At the DFT (r2SCAN) level, tetragonal Ta-W-Re-Ni compound Ta2W2Re3Ni2 (No. 139) shows a shear modulus μ of 138 GPa and a Young's modulus (Y) of 360 GPa.

According to DFT (r2SCAN), monoclinic SrCm2HfO6 (No. 14) has an atomic volume of 14.8 A^3/atom.

At the DFT (r2SCAN) level, cubic LiTiReAs (lithium titanium rhenium arsenide) (No. 216) shows an E_form of -0.19 eV per atom.

At the DFT-PBE level, Ce3Al2Si4 (Amm2) shows an atomic volume of 20.9 A^3/atom.

According to r²SCAN+U, Fe3CrO6 (R3) has a mass density of 5.22 g/cc and a decomposition energy (negative if stable) of 7 meV per atom.

At the r²SCAN+rVV10 level, trigonal CsMn4As3 (cesium manganese arsenide) (No. 164) shows a calculated Eg^dir of 0.48 eV.

According to PBEsol+DMFT at 600 K, orthorhombic BaEr2CoO5 (barium erbium cobalt oxide) (No. 71) (remark: 4f levels left out) has a magnetic-ion contribution to the states at the poorer edge of that gap of 1 %.

According to hybrid DFT (HSE06), monoclinic double perovskite Sr2LuTaO6 has a calculated Eg^dir of 5.53 eV, a calculated E_gap with SO coupling of 5.42 eV, a mass density of 7.56 g/cc and a decomposition energy (negative if stable) of -46 meV per atom.

At the DFT (r2SCAN) level, monoclinic LiBO2 (No. 4) shows a calculated band gap of 6.01 eV. Experiment gives LiBO2 (P21/c) an optical gap of 7.56 eV (vacuum-UV transmission cutoff).

At the HSEsol level, trigonal KAu3S2 (potassium gold sulfide) (No. 164) shows an atomic volume of 26.9 A^3/atom.

At the r²SCAN+rVV10 level, tetragonal K2TaBr6 (potassium tantalum bromide) (No. 139) shows a largest atom-resolved magnetic moment of 0.59 μB, a volume magnetization μ0M of 0.00 T and an energy of the lowest non-ferromagnetic order relative to the ferromagnetic state of -8.5 meV per magnetic atom.

According to r²SCAN+rVV10, W2CoB2 (Immm) has a net spin moment of 0.00 μB/atom.

At the r²SCAN+rVV10 level, tetragonal LaAlCrS4 (lanthanum aluminum chromium sulfide) (No. 140) shows a largest atom-resolved magnetic moment of 3.40 μB, a volume magnetization μ0M of 0.00 T and an energy of the lowest non-ferromagnetic order relative to the ferromagnetic state of -13 meV per magnetic atom.

At the DFT (r2SCAN) level, BaLaRu2O6 (Cmmm) shows an atomic volume of 12.7 A^3/atom.

According to DFT (r2SCAN), Ti5Ge3 (P63/mcm) has a net spin moment of 0.00 μB/atom.

At the DFT (r2SCAN) level, tetragonal MgIrGe (magnesium iridium germanide) (No. 129) shows a mass density of 9.30 g/cc and a Fermi-level density of states of 0.41 per eV per atom.

According to DFT (r2SCAN), hexagonal SrNb2O6 (strontium niobium oxide) (No. 176) has a mass density of 4.69 g/cc, a decomposition energy (negative if stable) of 32 meV per atom and an energy of cohesion of 6.62 eV per atom. Experiment gives SrNb2O6 (P21/c) a density of 5.174 g/cm³ (from XRD lattice parameters).

According to r²SCAN+U, cubic KMnCl3 (potassium manganese chloride) (No. 221) has a mass density of 2.62 g/cc and a decomposition energy (negative if stable) of 22 meV per atom. Experiment gives KMnCl3 (tetragonal perovskite) a density of 2.67 g/cm³ (flotation in toluene).

At the r²SCAN+U level, Cs2Mn2V2O9 (R-3m) shows an atomic volume of 17.4 A^3/atom.

According to an optimally tuned hybrid (PBE-based, with a spin-orbit correction), monoclinic K2MoO4 (potassium molybdenum oxide) (No. 12) has a calculated energy difference ΔEg between the smallest direct and fundamental band gaps using the optimally tuned (OT) hybrid of 0.15 eV.

According to DFT (r2SCAN), tetragonal CuNiPtS3 (copper nickel platinum sulfide) (No. 115) has a mass density of 6.66 g/cc, a decomposition energy (negative if stable) of 37 meV per atom, an energy of cohesion of 4.26 eV per atom and a Fermi-level density of states of 0.30 per eV per atom.

At the a fit to the RPA's screening (on r²SCAN's bands) level, rhombohedral CsGeI3 shows a range-separation parameter of the model dielectric function of 1.07 Å⁻¹.

At the hybrid DFT (HSE06) level, rhombohedral PbLuCuS3 (lead lutetium copper sulfide) (No. 160) shows a calculated Eg^dir of 1.82 eV.

At the r²SCAN+U level, tetragonal K3W4O13 (potassium tungsten oxide) (No. 139) shows a mass density of 6.90 g/cc and a Fermi-level density of states of 0.06 per eV per atom.

According to r²SCAN linear response, Monte Carlo, tetragonal RbMn2AsS (No. 107) (transition: Néel) has a T_N (linear response) of 496 K.

According to DFT (r2SCAN), ZrTi2N (Imma) has a mass density of 5.50 g/cc, a decomposition energy (negative if stable) of 18 meV per atom, an energy of cohesion of 6.04 eV per atom and a Fermi-level density of states of 0.61 per eV per atom.

According to r²SCAN+U, cubic Cs2MnVI6 (cesium manganese vanadium iodide) (No. 225) has a largest atom-resolved magnetic moment of 4.62 μB, a volume magnetization μ0M of 0.24 T and an energy of the lowest non-ferromagnetic order relative to the ferromagnetic state of 8 meV per magnetic atom.

At the DFT (r2SCAN) level, trigonal NaEuMo2O8 (sodium europium molybdenum oxide) (No. 164) shows an atomic volume of 17.1 A^3/atom.

According to r²SCAN+rVV10, orthorhombic ZnAlSbTe (No. 25) has a mass density of 4.95 g/cc, a decomposition energy (negative if stable) of 8 meV per atom and an energy of cohesion of 3.06 eV per atom.

According to hybrid DFT (HSE06), spinel CdGa2O4 (No. 227) has a calculated Eg^dir of 3.50 eV. In the lab, it shows a band gap of 3.5 eV (powder, diffuse reflectance).

According to r²SCANh, orthorhombic Mg-Cd compound MgCd (No. 51) has an atomic volume of 20.9 A^3/atom. Measurements on it find a volume of 21.31 Å³/atom (diffraction).

At the DFT-PBE level, FeHfTa4O13 (Amm2) shows a largest atom-resolved magnetic moment of 3.33 μB, a volume magnetization μ0M of 0.00 T, a magnitude of the spin polarization at the Fermi level of 0.0 % and an energy of the lowest non-ferromagnetic order relative to the ferromagnetic state of -27 meV per magnetic atom.